{"formula": "LaCu2In", "case": "(110) film, about 7 Å thick, with Sc for the outermost In", "xc": "DFT-r2SCAN", "density of electronic states g(E) within roughly 0.2 eV on either side of the Fermi level [states/eV per atom]": 0.916}
{"formula": "ScNbS2Se2", "sg": "P3m1", "case": "substitutional chlorine on the selenium site (next to 3 Sc), 25% Cl-doped", "xc": "DFT (LDA)", "remark": "doubtful", "density of electronic states g(E) within roughly 0.4 eV on either side of the Fermi level [states/eV per atom]": 0.544}
{"formula": "Ru2PtCoAl2", "sg": "P4mm", "case": "(110) surface, 4.1 Å film", "xc": "DFT-PBE", "γ_surf [J m-2]": 1.88}
{"formula": "PtNiAg2Al6", "sg": "Cm", "case": "substitutional silicon on the aluminum site (next to 3 Ag, 6 Al, 1 Ni and 1 Pt), 16.7% Si-doped", "xc": "DFT (LDA)", "a-axis lattice constant [angstrom]": 12.40, "lattice constant b [angstrom]": 4.208, "unit-cell edge length c [angstrom]": 7.313, "average nearest-neighbor distance at the 11-coordinate dopant site [angstrom]": 2.816, "relative variation of the volume per atom [%]": -0.641}
{"formula": "La2AlGaO6", "sg": "R-3", "xc": "DFT-PBEsol", "remark": "doubtful: it includes the strain energy of another functional's geometry", "formation energy per atom [eV per atom]": -3.17}
{"formula": "InAlO3", "sg": "C2/m", "case": "(100) surface, 12.6 Å film", "xc": "MACE-MPA-0 (machine-learned potential)", "γ_surf [J m-2]": 0.41}
{"formula": "rutile hafnia(001)", "case": "9.6 Å slab", "xc": "DFT-PBEsol", "valence band maximum below the vacuum level [eV]": 6.05}
{"formula": "beta-silicon nitride(0001)", "case": "7.3 Å slab", "xc": "HSE06@PBE", "calculated VBM–CBM gap [eV]": 3.34, "measured": "bulk Si3N4 (amorphous): band gap = 5.0 eV (approximate value)"}
{"formula": "HfTiGe2Si2(100)", "sg": "C2", "case": "4.4 Å slab", "xc": "DFT-PBE", "vacuum work function [eV]": 4.23}
{"formula": "WGeSi", "sg": "Cmcm", "xc": "DFT-PBEsol", "density of electronic states g(E) within roughly 0.2 eV on either side of the Fermi level [states/eV per atom]": 0.159}
{"formula": "Sc2TiSiO7", "sg": "Cm", "xc": "DFT-PBEsol", "remark": "doubtful", "direction-averaged hole mass m_h (harmonic mean) [m0]": 4.680}
{"formula": "CoFe", "case": "(110) film, about 8 Å thick, with Al for the outermost Fe", "xc": "DFT-PBEsol", "vacuum work function [eV]": 4.79}
{"formula": "GeSi3C3Sn(010)", "sg": "Cm", "case": "6.9 Å slab", "xc": "DFT-PBEsol", "remark": "doubtful", "vacuum work function [eV]": 4.78}
{"formula": "NbW", "sg": "Cmmm", "case": "(010) surface, 4.5 Å film", "xc": "PET-MAD-S 1.6 (machine-learned potential)", "γ_surf [J m-2]": 2.84}
{"formula": "Li2SnWO6", "sg": "R3", "case": "substitutional cadmium on the lithium site (site 1 of 2), 1 out of 8", "xc": "DFT-r2SCAN", "ΔE_sub [eV]": 3.64}
{"formula": "Mg4Zn3HgSe2Te6", "sg": "Cm", "xc": "MACE-MPA-0 (machine-learned potential)", "bulk elastic modulus [GPa]": 39}
{"formula": "germanium diselenide (GeSe2)", "sg": "Fdd2", "case": "(010) face, 9.7 Å slab", "xc": "DFT (LDA)", "electron affinity χ [eV]": 4.69}
{"formula": "KCd4P3", "sg": "R-3m", "case": "substitutional silver on the cadmium site (3-fold site), doped with 25% silver and biaxially strained by -3% in the (0001) plane", "xc": "PBE+D3(BJ)", "remark": "doubtful", "total spin magnetic moment of the cell [Bohr magnetons]": 0.284, "maximum site-projected spin moment [Bohr magnetons]": 0.154}
{"formula": "GaAlN2", "sg": "P3m1", "case": "neutral aluminum-on-gallium antisite (site 2 of 3), 48 atoms per supercell", "xc": "DFT-PBE", "average outward movement of the atoms coordinating the defect site [angstrom]": -0.052, "largest displacement magnitude among host-lattice atoms [angstrom]": 0.062}
{"formula": "Fe3Si", "sg": "Pm-3m", "xc": "DFT-PBE", "a-axis lattice constant [angstrom]": 3.583, "theoretical density [g/cm³]": 7.061, "mean nearest-neighbour distance [angstrom]": 2.534, "closest atom–atom distance [angstrom]": 2.534, "measured": "Fe3Si (Fm-3m): density = 7.191 g/cm³ (single crystal, 293 K)"}
{"formula": "lanthanum monoxide (LaO)", "sg": "Fm-3m", "case": "(110) face, 9.0 Å slab", "xc": "PBE+D3", "remark": "doubtful: it includes the strain energy of another functional's geometry", "γ_surf [J m-2]": 1.66}
{"formula": "BaCO3", "sg": "R3m", "case": "(11-20) surface, 8.1 Å film", "xc": "DFT (LDA)", "electron affinity χ [eV]": 1.52}
{"formula": "Si5C3Ge2", "sg": "Cm", "case": "B substituting for C (site 2 of 3), 16.7% B", "xc": "DFT-PBEsol", "remark": "doubtful", "density of electronic states g(E) within roughly 0.4 eV on either side of the Fermi level [states/eV per atom]": 0.110}
{"formula": "Co2NiSi6(101)", "sg": "I4/mmm", "case": "3.7 Å slab", "xc": "PET-OMat-S (machine-learned potential)", "γ_surf [J m-2]": 1.53}
{"formula": "InZrCN", "case": "(110) film, about 9 Å thick (on the ordered crystal's own axes), with Tl for the outermost In", "xc": "DFT-PBE", "mean nearest-neighbour distance [angstrom]": 2.188, "distance between the outermost atomic planes [angstrom]": 8.704, "substituent–host nearest-neighbor distance in the film [angstrom]": 2.392}
{"formula": "Al2PAs", "sg": "R3m", "case": "(11-20) surface, 5.9 Å film", "xc": "PBE+D4", "electron affinity χ [eV]": 5.11}
{"formula": "lithium fluoride (LiF)", "sg": "Fm-3m", "case": "(110) face, 4.3 Å slab", "xc": "HSE06@PBE", "valence band maximum below the vacuum level [eV]": 8.64, "measured": "LiF (Fm-3m): ionisation energy = 12 eV (approximate value, top of F 2p valence band)"}
{"formula": "HfTiSnSiO8", "sg": "I-4m2", "xc": "DFT-r2SCAN", "average volume per atom [Å³ per atom]": 11.4}
{"formula": "dititanium carbide (Ti2C)", "sg": "I41/amd", "case": "substitutional nitrogen on the carbon site, 1 out of 8", "xc": "RPBE", "density of electronic states g(E) within roughly 0.4 eV on either side of the Fermi level [states/eV per atom]": 0.523}
{"formula": "cubic ruthenium ditelluride", "xc": "DFT-PBEsol", "average volume per atom [Å³ per atom]": 21.6, "measured": "volume = 21.75 Å³/atom (diffraction)"}
{"formula": "BaTa2O6", "sg": "Pbam", "xc": "SevenNet-l3i5+D3(BJ) (machine-learned potential)", "VRH shear modulus G [GPa]": 65.47, "Young's modulus (Voigt–Reuss–Hill average) [GPa]": 167.8}
{"formula": "CoNiSi4", "sg": "P4/mmm", "xc": "DFT-PBE", "density of electronic states g(E) within roughly 0.4 eV on either side of the Fermi level [states/eV per atom]": 0.193}